DFT results

| formula | space group | system | functional | remark | result | measured |
|---|---|---|---|---|---|---|
| MgCoO3 | R-3 | (0001) surface, 9.0 Å film | r²SCAN | - | work function 7.30 eV | - |
| TiNb2Ru4Al | R-3m, rhombohedral | neutral vacant titanium site (Va_Ti), 32-atom simulation cell | GGA-PBEsol | - | electronic DOS in a window of about ±0.4 eV centered on the Fermi energy 0.242 states/eV per atom | - |
| rock-salt YSe | - | - | HSE | - | electronic DOS in a window of about ±0.4 eV centered on the Fermi energy 0.393 states/eV per atom | - |
| HfCoSi | P4/nmm | Cu substituting for Co, 1 in 8 | r²SCAN | - | energy of substitution 0.77 eV | - |
| Pb3CdSSe3 | P1, triclinic | gallium-on-cadmium substitution (Ga_Cd), 1/4 substitution | GGA-PBEsol | - | energy of substitution 0.68 eV | - |
| CsCl-type RhIn | - | gallium-on-indium substitution (Ga_In), 1/16 substitution | r²SCAN | - | energy of substitution -0.12 eV | - |
| 2H-MoTe2 | P63/mmc, hexagonal | lithium-on-molybdenum substitution (Li_Mo), 1/8 substitution | DFT-LDA | doubtful: it includes the strain energy of another functional's geometry | energy of substitution 1.93 eV | - |
| BaAlSiH | P3m1, trigonal | - | r²SCAN | - | median energy of optical transitions 3.099 eV | - |
| orthorhombic SiAs2 | Pbam, orthorhombic | aluminum-on-silicon substitution (Al_Si) (site 1 of 2), 1/16 substitution | PET-OMat-S+D3(BJ) (machine-learned potential) | - | energy of substitution -0.13 eV | - |
| RuRhCoAl | P3m1, trigonal | (11-20) surface, 4.1 Å thin film | r²SCAN | - | average nearest-neighbour interatomic distance 2.450 Å; z_max − z_min of the slab's atomic positions 2.905 Å; minimum interatomic distance 2.311 Å | - |
| Ga2GeTe | I-42d, tetragonal | - | r²SCAN | - | conduction-band effective mass 0.04 m₀ | - |
| BaS2 | C2/c, monoclinic | (010) surface, 7.0 Å thin film | HSE06@PBE | - | electron affinity χ 1.80 eV | - |
| In2Se | P-3m1 | (10-11) surface, 8.9 Å film | GGA-PBEsol | - | work function 3.86 eV | - |
| ScInS2 | R-3m, rhombohedral | lead-on-indium substitution (Pb_In), 1/7 substitution | HSE | doubtful: the cells may differ in a second way, such as a distortion that only some of them made, so their differences needn't come from the stated change | calculated widest band gap in the vicinity of the Fermi level 0.732 eV | - |
| GaAs | P42/mnm, tetragonal | (100) surface, 13.8 Å thin film | DFT-LDA | - | electron affinity χ 4.31 eV | GaAs (F-43m): electron affinity = 4 eV (single crystal, (100) face, photoemission yield spectroscopy) |
| LaCuO3 | Imma, orthorhombic | zinc-on-copper substitution (Zn_Cu), 1/8 substitution | GGA-PBEsol | - | energy of substitution -1.05 eV | - |
| TaWSi4 | P4/mmm, tetragonal | - | r2SCAN+SOC | - | formation enthalpy -0.34 eV atom⁻¹ | - |
| chalcopyrite AgAlS2 | I-42d | Pb substituting for Al, 1 in 8 | mBJ | - | net spin magnetic moment per cell 1 μB; maximum local spin moment 0.159 μB | - |
| Rh2Ni3 | Immm, orthorhombic | (001) surface, 6.4 Å thin film | HSE12s | - | calculated bandgap energy 0.00 eV | - |
| In3SeF7 | - | neutral vacant fluorine site (Va_F) (site 1 of 3) in a sheet, 33-atom simulation cell | r²SCAN | doubtful | work function 4.33 eV | - |
| Ga2BP3 | Cm, monoclinic | (010) surface, 16.3 Å thin film | HSE | - | calculated direct band gap 1.490 eV | - |
| IrB | - | (100) film, about 8 Å thick, with Co for the outermost Ir | PBEsol+DMFT | - | largest lasting magnetic moment of any d shell in the paramagnetic regime 0.430 μB; largest unscreened (instantaneous) d-shell local moment 1.498 μB; quasiparticle mass renormalization 1.409 | - |
| RuAsSe | P21/c, monoclinic | (001) surface, 14.1 Å thin film | PET-OMat-S (machine-learned potential) | - | surface energy per unit area 0.87 J/m^2 | - |
| Sc2In3GaN6 | Pm | neutral N vacancy (next to 5 In and 1 Sc), 24-atom cell, from the pure elements | GGA-PBEsol | - | E_f 1.56 eV | - |
| FeCoNi3 | I4mm, tetragonal | - | EAM (force field) | - | atomic volume 11.1 Å^3/atom | - |
| Mn3Cr8Si5 | Pm-3m, cubic | - | HSE | doubtful | atomic volume 12.1 Å^3/atom | - |
| TaNbMo2 | P4/mmm | W substituting for Ta, 1 in 8 | TM | doubtful: it includes the strain energy of another functional's geometry | energy of substitution 0.19 eV | - |
| AuLi4 | I4/m, tetragonal | - | GGA-PBEsol | - | electronic DOS in a window of about ±0.4 eV centered on the Fermi energy 0.345 states/eV per atom | - |
| ordered MoS1.5Se0.5 | P-6m2, hexagonal | - | DFT-LDA | - | calculated widest band gap in the vicinity of the Fermi level 0.775 eV; calculated highest occupied to lowest unoccupied eigenvalue gap 0.775 eV | MoS1.5Se0.5 (alloy, P63/mmc): optical gap = 1.79 eV (1 layer, photoluminescence) |
| Fe8InGaAl6 | Fmmm | - | PET-OMat-S (machine-learned potential) | - | K0 152 GPa | - |
| BaTiAs2O8 | P-3 | N substituting for O (4-fold site), 1 in 24 | HSE | - | calculated highest occupied to lowest unoccupied eigenvalue gap 1.917 eV; net spin magnetic moment per cell 1 μB; maximum local spin moment 0.581 μB | - |
| YHOS | P21/m, monoclinic | (010) surface, 3.9 Å thin film | HSE | - | surface energy per unit area 0.55 J/m^2 | - |